First-principles data

According to PBE, normal spinel zinc orthostannate in Fd-3m has an E_form of -1.40 eV atom⁻¹. According to PET-MAD-S 1.6+D3(BJ) (machine-learned potential), BiLiBr4 in R-3m has a C44 of 14.65 GPa. According to SevenNet-l3i5 (machine-learned potential), TaAlCa2O6 in I4/m has an average volume per atom of 11.4 Å3/atom. According to HSE06@PBE, a sheet of WS2 (+1.6% biaxial strain in its plane) has a calculated direct band gap of 2.084 eV. According to PET-MAD-S 1.6 (machine-learned potential), Al3GaInP5 in Imm2 has an average volume per atom of 21.4 Å3/atom. According to PBE, NbVZn6 in P4/mmm has an E_form of -0.10 eV atom⁻¹. At the PBEsol level, Nb2TiN3 in P-3m1 shows an average volume per atom of 10.1 Å3/atom. According to GFN1-xTB (tight binding), Ti2ZrHfSe8 in C222 has an average volume per atom of 24.0 Å3/atom. According to PBE, wurtzite indium(III) antimonide (+0.5% biaxial strain in the (11-20) plane) has an average volume per atom of 36.8 Å3/atom. In the lab, unstrained InSb (F-43m) shows a volume of 33.85 Å³/atom (diffraction). At the PBE level, YLa3O6 in P3m1 (-2% uniaxial strain along [1-100]) shows an average volume per atom of 16.0 Å3/atom. At the PBE level, ZrVSi2 in Pmc21 (on the lattice of ZrTiSi2) shows a mean nearest-neighbour distance of 2.545 angstrom and a mean V-site bond distance (CN = 7) of 2.713 angstrom. At the PBE level, MoZrS5 in I4mm (at 6 GPa) shows an average volume per atom of 23.5 Å3/atom. At the PBE level, Sb2TiAlO6 in Pmm2 shows a mean density of states in a window of roughly ±0.2 eV centred on EF of 0.243 states/eV per atom, a spin polarization near EF of 48.72 % and a maximum site-projected spin moment of 0.437 μ_B. According to MACE-MPA-0 (machine-learned potential), NbHfSiO6 in Imm2 has an E_form of -2.60 eV atom⁻¹. At the LDA level, Pb4C3Ge in P3m1 (remark: doubtful: it includes the strain energy of another functional's geometry) shows an E_form of 1.33 eV atom⁻¹. According to rVV10, WMoSe4 in P-6m2 (remark: doubtful) has a theoretical density of 7.720 g/cc.